- Ag2PbS3SeSi in P1: DFT (PBEsol) softest optical mode frequency at q = 0 (negative if unstable) 32.89 1/cm
- ordered Mo0.5W0.5Pt4 in P4/m: LAK enthalpy of formation -0.3 eV per atom
- HfMo2P4Ta in Amm2: DFT (PBEsol) softest optical mode frequency at q = 0 (negative if unstable) 102.8 1/cm, e-ph coupling constant 0.177, electron mean free path at room temperature 11.12 nm
- Ag2Ba in P6/mmm: r2SCAN meta-GGA softest optical mode frequency at q = 0 (negative if unstable) 67.51 1/cm
- Rb4SeTe in R-3m: PET-OMat-S (machine-learned potential) bulk modulus B 13 GPa
- AgBGeO4 in I-4: DFT (PBEsol) CBM effective mass 0.39 m0
- HgNiSn2Y in I-4m2: r2SCAN meta-GGA enthalpy of formation -0.2 eV per atom
- Cd2HgSe3 in Cc, biaxial ε∥ = +1.5%, (001) plane: optPBE-vdW (remark: without LO-TO splitting) highest phonon wavenumber at q = 0 (without LO–TO splitting) 172 1/cm
- NbSbTi2 in Ama2: DFT (PBEsol) bulk modulus B 148 GPa
- ordered Mg0.5Cd0.5Se in P4/mmm: PET-OMAD-S (machine-learned potential) softest optical mode frequency at q = 0 (negative if unstable) 42.71 1/cm
- CuSc2Zr2 in I4/mmm, at the lattice parameters of Sc2Zr2Ag: r2SCAN meta-GGA theoretical electronic band gap 0.0 eV
- FePd in I41/amd, +1% biaxial strain in the (001) plane: MEAM (force field) total energy per atom referenced to zero strain 1.117 meV atom⁻¹, average in-plane normal stress (+ tensile, − compressive) 1.292 GPa
- BrCsI3OTa in P1: DFT (PBEsol) hole effective mass (harmonic mean over directions) 0.758 m0
- HfZrRu2Sb2 in P-4m2, -1.2% uniaxial strain along [110]: rVV10 atomic volume 22 Å³/atom
- Se2Ti in R-3m: MN12-L theoretical electronic band gap 0.0 eV [experiment: Se2Ti (1T, normal state (1x1x1), P-3m1): band gap 0.08 eV (300 K, ARPES)]
- MgAl2O4 spinel in Fd-3m, -2% biaxial strain in the (110) plane: DSH theoretical electronic band gap 9.2 eV
- anticotunnite Li2O, biaxial ε∥ = -1.2%, (001) plane: r2SCAN+D3(BJ)-ATM total energy per atom referenced to zero strain 1.388 meV atom⁻¹, average in-plane normal stress (+ tensile, − compressive) -2.560 GPa
- CoSi in Immm: HISS theoretical electronic band gap 0.0 eV
- F3KLi2 in Immm: r2SCAN+SOC enthalpy of formation -3.1 eV per atom
- Cu2Te2S in C2/m, -1.5% biaxial strain in the (001) plane: r2SCAN meta-GGA a 16.47 angstrom, b lattice parameter 3.894 angstrom, length of lattice vector c 6.996 angstrom, ρ 6.138 g/cm^3, average nearest-neighbor distance 2.389 angstrom, minimum distance from S to its nearest neighbors 2.247 angstrom
- Ca2In2S5 in P-3m1, biaxial ε∥ = +0.8%, (0001) plane: PET-MAD-S 1.6+D3(BJ) (machine-learned potential) softest optical mode frequency at q = 0 (negative if unstable) 31.12 1/cm
- Ag10InSn in C2/m, biaxial ε∥ = +1.5%, (001) plane: PET-OMat-S (machine-learned potential) atomic volume 19 Å³/atom
- SrIn2I4 in C2/m, -0.8% biaxial strain in the (010) plane: rev-vdW-DF2 atomic volume 42 Å³/atom
- Mg2RhIn3 in R-3m: DFT (PBEsol) average DOS within approximately ±0.4 eV of the Fermi level 0.383 states/eV per atom, VRH shear modulus G 26.19 GPa, Young's modulus (Voigt–Reuss–Hill average) 70.40 GPa, elastic tensor component C11 96.95 GPa, elastic tensor component C12 56.66 GPa, elastic tensor component C13 55.85 GPa